Computed values

wurtz-kesterite copper zinc silicon sulfide
functional: r2SCAN+D3(BJ)
volume per atom: 18 Å³ per atom
experiment: Cu2ZnSiS4 (Pmn21): volume 18.26 Å³/atom (296 K, diffraction)

Ti2SnAsTe2 [P-4m2, no. 115]
functional: rVV10
volume per atom: 22 Å³ per atom

CsRb2LaI6 [R3, no. 146]
functional: PET-MAD-S 1.6+D3(BJ) (machine-learned potential)
volume per atom: 54 Å³ per atom

AlB2As3 [I-4m2, no. 119]
functional: PET-OMat-S (machine-learned potential)
volume per atom: 17 Å³ per atom

La4SiGeS2 [I-4m2]
functional: r2SCAN+SOC
volume per atom: 28 Å³ per atom

YTlSe2 [R-3m]
functional: PET-OMAD-S (machine-learned potential)
volume per atom: 28 Å³ per atom

CaF2-type cobalt disilicide
functional: LDA
volume per atom: 12 Å³ per atom
experiment: volume 12.87 Å³/atom (diffraction)

YScAl2N4 [P4/mmm, no. 123]
functional: PET-OMat-S (machine-learned potential)
volume per atom: 11 Å³ per atom

diamond-cubic Ge [Fd-3m]
functional: LDA
volume per atom: 22 Å³ per atom
experiment: volume 22.64 Å³/atom (298 K, diffraction)

RbBrF6 [R-3m], +3% biaxial strain in the (10-10) plane
functional: r2SCAN
volume per atom: 17 Å³ per atom

Cs2KLuCl6 [Fm-3m, no. 225]
functional: PBEsol
volume per atom: 33 Å³ per atom

K4ZnSb2 [R-3m, no. 166], biaxially strained by +1% in the (10-10) plane
functional: HSE06
volume per atom: 44 Å³ per atom

Hf2FePd9 [P-3m1, no. 164]
functional: MACE-MPA-0 (machine-learned potential)
remark: not the ground state
volume per atom: 16 Å³ per atom

CaHfNi2 [P4/mmm]
functional: AM05
volume per atom: 17 Å³ per atom

SrAgZnGe2 [I-4m2, no. 119]
functional: PBEsol
volume per atom: 20 Å³ per atom

SrNiZnGa [R3m, no. 160]
functional: r2SCAN
volume per atom: 21 Å³ per atom